Computed values

With DFT (PBEsol), we obtain for TaVPt2 (Fmmm) a density of states within about 0.4 eV of the Fermi level of 0.744 states/eV per atom and a highest zone-centre vibration of the computed cell of 263.4 cm⁻¹. Calculations on LiAgS (F-43m) with DFT (PBEsol) yield a lowest optical phonon at the zone centre (negative if imaginary) of 150.9 cm⁻¹. With DFT (PBEsol), we obtain for ordered Cd0.375Hg0.25Zn0.375S (P3m1) (ε_biax = -2% in the (0001) plane) (remark: without LO-TO splitting) a top optical phonon of 342 cm⁻¹. Calculations on wurtzite cadmium selenide (uniaxial ε_[11-20] = +1.5%, ε⊥ = 0) with HSE06 hybrid DFT yield a theoretical smallest direct gap of 1.517 eV. Measurements on unstrained CdSe (hexagonal, P63mc) find a band gap of 1.74 eV. With r2SCAN meta-GGA, we obtain for ordered Ga0.75Al0.25P0.5As0.5 (Cm) a highest zone-centre vibration of the computed cell of 432.4 cm⁻¹. Calculations on LaPtPb3 (I4mm) with DFT (PBEsol) yield an energy of formation of -0.35 eV per atom. With r2SCAN meta-GGA, we obtain for orthorhombic zinc monoarsenide (-2.4% strain applied along the [010] axis) an energy relative to the unstrained cell of 4.384 meV/atom and a uniaxial stress, positive in tension of -3.016 GPa. With DFT (PBEsol), we obtain for LaSc2NSe2 (P-3m1) an elastic constant C33 of 196.2 GPa, an elastic constant C44 of 80.59 GPa, a Poisson's ratio (Hill average) of 0.260, a longitudinal speed of sound in a polycrystal of 5.569 km/s, a transverse speed of sound in a polycrystal of 3.170 km/s and an elastic Debye temperature of 397.6 K. With r2SCAN meta-GGA, we obtain for ordered Hf0.5Ti0.5SiS4 (I-4m2) (uniaxial ε_[100] = -2.25%, ε⊥ = 0) a lowest optical phonon at the zone centre (negative if imaginary) of -61.20 cm⁻¹, a mean electronic relative permittivity of 9.629 and a long-wavelength refractive index (mean over directions) of 3.103. Calculations on Mg3Pt2ZnGa3 (P-62m) with PET-MAD-S 1.6 (machine-learned potential) yield a shear modulus (Hill average) of 50.27 GPa, a Young's modulus (Hill average) of 127.0 GPa, an elastic constant C11 of 179.6 GPa, an elastic constant C12 of 61.99 GPa, an elastic constant C13 of 57.77 GPa and an elastic constant C33 of 112.4 GPa. Calculations on CaCd2P2 (P-3m1) with vdW-DF-cx yield a theoretical smallest direct gap of 0.951 eV. Measurements on it find a band gap of 1.58 eV (powder, photoluminescence). With DFT (PBEsol), we obtain for LiZrRuBi (F-43m) (remark: doubtful) a static permittivity of 37.2. With r2SCAN meta-GGA, we obtain for Ba3Sn2O7 (Cmmm) (+2% biaxial strain in the (001) plane) a theoretical smallest direct gap of 2.513 eV. Calculations on La2PTe (P4/mmm) with HSE06 hybrid DFT (remark: doubtful: it includes the strain energy of another functional's geometry) yield an energy of formation of -1.77 eV per atom. Calculations on NbCoSi (F-43m) (+4.5% uniaxial strain along [111]) with r2SCAN meta-GGA yield a volume of 14.9 Å³ per atom. Calculations on Ti3Co (Immm) with r2SCAN meta-GGA yield a volume of 14.8 Å³ per atom. With DFT (PBEsol), we obtain for NaDyS2 (R-3m) (ε_biax = -1% in the (11-20) plane) a volume of 21.7 Å³ per atom. Calculations on AlB5P5As (Pm) with PET-OMat-S (machine-learned potential) (remark: without LO-TO splitting) yield a top optical phonon of 746 cm⁻¹. With PET-OMAD-S (machine-learned potential), we obtain for β-CoGa (-1% strain applied along the [001] axis) (remark: without LO-TO splitting) a top optical phonon of 239 cm⁻¹. Calculations on CuZnBi (F-43m) with DFT-LDA yield a volume of 19.3 Å³ per atom. With DFT (PBEsol), we obtain for AgSc2AsSe2 (I-4m2) (+2% strain applied along the [100] axis) (remark: without LO-TO splitting) a top optical phonon of 271 cm⁻¹. With SG4, we obtain for HfNbFe (Imma) a density of states within about 0.2 eV of the Fermi level of 0.849 states/eV per atom, a shear modulus (Hill average) of 66.58 GPa, a Young's modulus (Hill average) of 178.1 GPa, a Poisson's ratio (Hill average) of 0.338, a longitudinal speed of sound in a polycrystal of 4.928 km/s and a transverse speed of sound in a polycrystal of 2.439 km/s. Calculations on Na2TlPSe4 (I-42m) with DFT-LDA yield an energy of formation of -0.54 eV per atom. Calculations on Sn3Ge4C (P3m1) (pressurized to 6 GPa) with r2SCAN+D3(BJ) yield a volume of 22.0 Å³ per atom.